DFT-PBEsol predicts that Cu3GaMg4 [P4/mmm] has an atomic volume of 15.8 Å^3/atom. DFT (LDA) gives SrCaTe2 [R-3m] an atomic volume of 32.3 Å^3/atom. DFT-HSE06 gives HfNi4 [I4/m] an atomic volume of 12.3 Å^3/atom. MS1 predicts that ordered Cs1.5K0.5AuP [Pm] has an atomic volume of 34.7 Å^3/atom. DFT-r2SCAN predicts that AgCl4Cu3 [I-42m] has an atomic volume of 20.9 Å^3/atom. DFT-r2SCAN gives Ba2F2OSe2V2 [I4/mmm] (under uniaxial strain of -0.75% in the [100] direction) (remark: not the ground state) an atomic volume of 19.3 Å^3/atom. DFT-r2SCAN gives LaPt4Zn [F-43m] an atomic volume of 18.4 Å^3/atom. DFT-HSE06 predicts that Pt5Ti [Cmmm] has an atomic volume of 15.0 Å^3/atom. Tersoff (force field) gives Ge2Si [Imm2] (under uniaxial strain of -4.5% in the [001] direction) an atomic volume of 21.3 Å^3/atom. DFT-HSE06 gives Cl3CsLi2 [Immm] an atomic volume of 24.7 Å^3/atom. PBEsol0 gives BiBrCa4Te2 [I4/mmm] (under an applied pressure of 2 GPa) an atomic volume of 29.8 Å^3/atom. PET-OMAD-S (machine-learned potential) predicts that Pd2Cu2InSn [I4mm] (+0.8% biaxial strain in the (110) plane) has an atomic volume of 16.4 Å^3/atom. PET-MAD-S 1.6 (machine-learned potential) predicts that AgHf2Zr [P4/mmm] has an atomic volume of 21.2 Å^3/atom. Experiment gives MgSb2O6 (P42/mnm) a volume of 10.97 Å³/atom (diffraction). SevenNet-l3i5 (machine-learned potential) predicts that magnesium antimonate [C2/m] has an atomic volume of 12.9 Å^3/atom. In experiments on Ba2NH (R-3m), the volume is 23.97 Å³/atom (293 K, diffraction). PET-MAD-S 1.6 (machine-learned potential) gives Ba2NH [P-3m1] an atomic volume of 23.2 Å^3/atom. DFT-r2SCAN predicts that As2OSSe [P1] (remark: doubtful: the cells may differ in a second way, such as a distortion that only some of them made, so their differences needn't come from the stated change) has an atomic volume of 23.0 Å^3/atom.